DFT results

r2SCAN predicts that tetragonal Co2InNi5 in I4/mmm has an incompressibility of 188 GPa.
r2SCAN predicts that tetragonal Al19Cu6S32 in P-42m has an incompressibility of 57 GPa.
r2SCAN gives tetragonal titanium disilicide (TiSi2) in I4_1/amd an incompressibility of 135 GPa. Measurements on TiSi2 (Fddd) find a bulk modulus of 148.9 GPa (single crystal, Hill average of Nakamura's measured elastic constants).
r2SCAN predicts that tetragonal BiOY in P4/nmm has an incompressibility of 74 GPa.
r2SCAN gives tetragonal Ba3Cs2Mo3O20Re2 in I-4 an incompressibility of 35 GPa.
PBEsol gives CrB-type manganese monoboride an incompressibility of 277 GPa.
r2SCAN predicts that tetragonal AsSYZr in P4/nmm has an incompressibility of 103 GPa.
r2SCAN gives tetragonal Ni7Te2Zn4 in P4mm an incompressibility of 125 GPa.
r2SCAN gives tetragonal Li3S4V in I-42m an incompressibility of 32 GPa.
r2SCAN predicts that monoclinic HfLuN4Ta in P2_1 has an incompressibility of 212 GPa.
r2SCAN predicts that tetragonal Sc2Si4Ti3 in P4_12_12 has an incompressibility of 129 GPa.
r2SCAN predicts that cubic disodium tungstate has an incompressibility of 60 GPa.